First-principles data

Task: estimate the GGA-PBE result for trigonal ZrMoN₂ in P3̄m1, trigonal.
Answer: electronic DOS in a window of about ±0.2 eV centered on the Fermi energy 0.323 states/eV per atom and avg. Fermi velocity vF 3.482 10⁵ m/s

Task: estimate the rev-vdW-DF2 result for Cd4S2SeTe in Pmm2.
Answer: crystal density 6.022 g/cm3, avg. NN distance rNN 2.711 Å, lattice constant a 3.880 Å, b lattice parameter 3.945 Å, lattice parameter c 12.98 Å and first-shell ⟨d⟩ at the Cd site 2.782 Å

Q: What does PET-OMat-S (machine-learned potential) give for bcc Fe in Im3̄m, cubic ((001) in-plane biaxial strain of +2%)?
A: The V/N is 11.7 Å3/atom.
In experiments on unstrained Fe (Im-3m), the volume is 11.76 Å³/atom (298 K, diffraction).

Q: What does SevenNet-l3i5 (machine-learned potential) give for Ga3AlN2As2 in P-4m2 (remark: doubtful: it relaxed to a cell whose proportions differ from the given one's by over 8%)?
A: The stiffness matrix element C44 is 43.00 GPa.

Task: estimate the GGA-PBEsol result for orthorhombic NiSi in Pmmn, orthorhombic (uniaxial [010] strain of +2.4%).
Answer: d_max from Si to its first coordination shell 2.373 Å and ⟨ε⊥⟩ -1.123 %

Task: estimate the GGA-PBEsol result for trigonal Te in P3221.
Answer: softest optical mode frequency at q = 0 (negative if unstable) 81.60 1/cm

Task: estimate the GGA-PBEsol result for InGaAl2N4 in P-42m (-0.5% biaxial strain in the (001) plane).
Answer: strain perpendicular to the (001) plane 0.582 %

Task: estimate the PET-MAD-S 1.6 (machine-learned potential) result for fcc Pd.
Answer: V/N 14.9 Å3/atom
Measurements on it find a volume of 14.71 Å³/atom (diffraction).

Q: What does DFT-LDA give for monoclinic YScN₂ in P2/m, monoclinic (remark: doubtful: it includes the strain energy of another functional's geometry)?
A: The E − E(C2/m ordering) is 27.71 meV per atom.

Q: What does EAM (force field) give for hexagonal Mg₂Ni ((101̄0) in-plane biaxial strain of -0.75%)?
A: The V/N is 19.1 Å3/atom.
As measured, unstrained Mg2Ni (P6222) has a volume of 17.25 Å³/atom (diffraction).

Q: What does GGA-PBE give for orthorhombic SnGe in Fmmm, orthorhombic (biaxially strained by +4.5% in the (001) plane, cell otherwise fixed)?
A: The electronic DOS in a window of about ±0.2 eV centered on the Fermi energy is 0.487 states/eV per atom, the avg. Fermi velocity vF is 7.875 10⁵ m/s, the E(ε) − E(0) is 37.10 meV per atom and the mean biaxial stress (tension positive) is 4.940 GPa.

Task: estimate the GGA-PBEsol result for PbCaTa2O6 in I-42m.
Answer: V/N 12.7 Å3/atom

Task: estimate the GGA-PBE result for hexagonal Sc₂SeTe₂ in P6̄m2, hexagonal ((0001) in-plane biaxial strain of +1%).
Answer: E(ε) − E(0) 2.623 meV per atom and mean biaxial stress (tension positive) 1.299 GPa

Q: What does r²SCAN give for tetragonal Bi₂ScAlO₆ in P4/mmm, tetragonal (remark: doubtful)?
A: The hole conductivity effective mass (directional harmonic mean) is 1.434 m_e.

Task: estimate the MACE-MPA-0 (machine-learned potential) result for trigonal Mg₄S₂SeTe in P3m1, trigonal.
Answer: B0 47 GPa

Q: What does optB88-vdW give for monoclinic AsGa₂BN₄ in Pm, monoclinic?
A: The average electron effective mass is 0.42 m_e.

Q: What does PBE+D3(BJ) give for orthorhombic In₃P₂As in Imm2, orthorhombic?
A: The average electron effective mass is 0.03 m_e.

Task: estimate the GGA-PBEsol result for rhombohedral CaNi₄O₈ in R3̄m, rhombohedral.
Answer: crystal density 4.400 g/cm3, avg. NN distance rNN 1.921 Å, lattice constant a 5.655 Å, lattice parameter c 16.47 Å and mean bond length between the Ni site and its 6 nearest neighbours 1.900 Å

Task: estimate the PET-OMAD-S (machine-learned potential) result for trigonal Ga₂Al₃BSb₆ in P3m1, trigonal.
Answer: B0 54 GPa

Task: estimate the DFT-LDA result for trigonal InB₅N₅P in P3m1, trigonal.
Answer: electronic DOS in a window of about ±0.4 eV centered on the Fermi energy 0.275 states/eV per atom

Q: What does GGA-PBE give for trigonal NbTiAl₁₀ in P312, trigonal?
A: The V/N is 16.3 Å3/atom.

Q: What does GGA-PBE give for trigonal MgCo₂O₃ in P3m1, trigonal?
A: The net magnetic moment μ is 1.00 Bohr magnetons per atom.

Task: estimate the GGA-PBEsol result for rhombohedral AlInGa₂S₆ in R3, rhombohedral.
Answer: average electron effective mass 0.11 m_e

Q: What does GGA-PBEsol give for low cristobalite (SiO₂) (uniaxial [110] strain of +2%)?
A: The ⟨ε⊥⟩ is 0.259 %.

Q: What does SCAN give for VOCl in P2/c (remark: doubtful: the gap is so narrow that the bands may be inverted)?
A: The hole conductivity effective mass (directional harmonic mean) is 3.266 m_e.

Task: estimate the CHGNet 0.3.0 (machine-learned potential) result for TaNb3Co8 in R3m (-1.5% biaxial strain in the (0001) plane).
Answer: E(ε) − E(0) 4.310 meV per atom and mean biaxial stress (tension positive) -3.651 GPa

Q: What does r²SCAN give for spinel CdY₂Se₄?
A: The lattice constant a is 11.73 Å, the crystal density is 4.983 g/cm3, the avg. NN distance rNN is 2.726 Å, the shortest bond length from Se to its first coordination sphere is 2.673 Å and the d_max from Se to its first coordination shell is 2.859 Å.
Experimentally, it has a = 11.66 Å (experimental value from ICSD).

Q: What does GGA-PBEsol give for triclinic CdSnSiGeO₇ in P1, triclinic (uniaxial [010] strain of -1.2%) (remark: doubtful)?
A: The hole conductivity effective mass (directional harmonic mean) is 2.147 m_e.

Q: What does HSE give for an ultrathin sheet of AlN (biaxial strain ε∥ = +0.8%)?
A: The calculated Eg^dir is 4.772 eV.

Task: estimate the GGA-PBEsol result for TiSiC2 in R3m.
Answer: V/N 11.6 Å3/atom

Task: estimate the MACE-MPA-0 (machine-learned potential) result for tetragonal Cu₃PTe₄ in I4̄2m, tetragonal ((100) in-plane biaxial strain of -1%).
Answer: V/N 26.1 Å3/atom

Task: estimate the PBE+D3(BJ) result for rhombohedral Sb in R3̄m, rhombohedral (initial space group P21/m) (remark: doubtful).
Answer: electronic DOS in a window of about ±0.4 eV centered on the Fermi energy 0.467 states/eV per atom and total-energy difference E − E_R3̄m 30.05 meV per atom